Simulation summary

monoclinic Cd₄Mg₃ZnS₂Te₆ in Cm, sheared by +1.5% between the [010] and [100] axes by vdW-DF-C09 -> effective mass of electrons 0.12 m₀
Pt3AgCu4 in Pmm2, -2% uniaxial strain along [010] by DFT (r2SCAN) -> calculated band gap 0.00 eV
rhombohedral PtIn₂GeO₆ in R3, +2.4% uniaxial strain parallel to [0001] by r2SCAN+D3(BJ) -> atomic volume 11.9 A^3/atom
hexagonal ZnSnSSe in P6₃mc, biaxially strained by -1% in the (0001) plane by GLLB-SC -> effective mass of electrons 0.47 m₀
wolframite-type NiMoO4 in P2/c by evGW0@r2SCAN -> calculated band gap 3.19 eV; vs expt.: band gap 1.7 eV (polycrystal, 295 K, optical reflectance edge)
triclinic C₁₀H₁₂N₂O₈S₂ in P-1 by HSE06+D3(BJ) -> heat of formation -0.44 eV/atom
tetragonal rubidium aluminum fluoride (Rb₃AlF₆) in I4/mmm by rSCAN (remark: doubtful: it includes the strain energy of another functional's geometry) -> heat of formation -3.32 eV/atom
cubic iridium germanide (Ir₃Ge) in Fm-3m by DFT (r2SCAN) -> D(E) averaged from about 0.2 eV below to about 0.2 eV above EF 1.304 states/eV per atom, mean Fermi velocity ⟨vF⟩ 2.579 10⁵ m/s
tetragonal cesium rubidium platinum hydride (CsRbPtH₄) in I-4m2, +2% uniaxial strain parallel to [100] by DFT-PBEsol -> atomic volume 22.0 A^3/atom
hexagonal Eu₂Zn₂GeSn in P-6m2 by HSE12s (remark: doubtful: it relaxed to a cell whose proportions differ from the given one's by over 8%) -> calculated band gap 0.00 eV
cubic Ti-Tc-Pt-Al compound TiTcPtAl in F-43m by PET-OMat-S (machine-learned potential) -> heat of formation -0.83 eV/atom
orthorhombic Hf₂BAs in Cmcm by PET-OMAD-S (machine-learned potential) -> lowest zone-centre optic mode frequency (negative when imaginary) 59.26 cm-1
orthorhombic Ga₂Al₄P₃Sb₃ in Pmm2 by PET-MAD-S 1.6 (machine-learned potential) -> arithmetic mean of the Voigt and Reuss shear moduli 35.59 GPa, Young's modulus (Voigt–Reuss–Hill average) 89.78 GPa, energy relative to the P-4m2 ordering with 22% unlike pairs 0.098 meV atom⁻¹, Poisson's ratio (Voigt–Reuss–Hill average) 0.261, empirically estimated Vickers hardness 5.374 GPa, polycrystalline longitudinal sound velocity 5.266 km s⁻¹
rhombohedral indium thallium fluoride (InTlF₆) in R-3 by DFT (r2SCAN) (remark: doubtful: it relaxed to a cell whose proportions differ from the given one's by over 8%) -> effective mass of electrons 0.53 m₀
tetragonal Th-Pb compound ThPb in P4/mmm by MVS -> D(E) averaged from about 0.2 eV below to about 0.2 eV above EF 0.607 states/eV per atom, mean Fermi velocity ⟨vF⟩ 4.835 10⁵ m/s
cubic nickel sesquioxide in Ia-3 by hybrid DFT (HSE06) -> magnetization M 0.40 μB per atom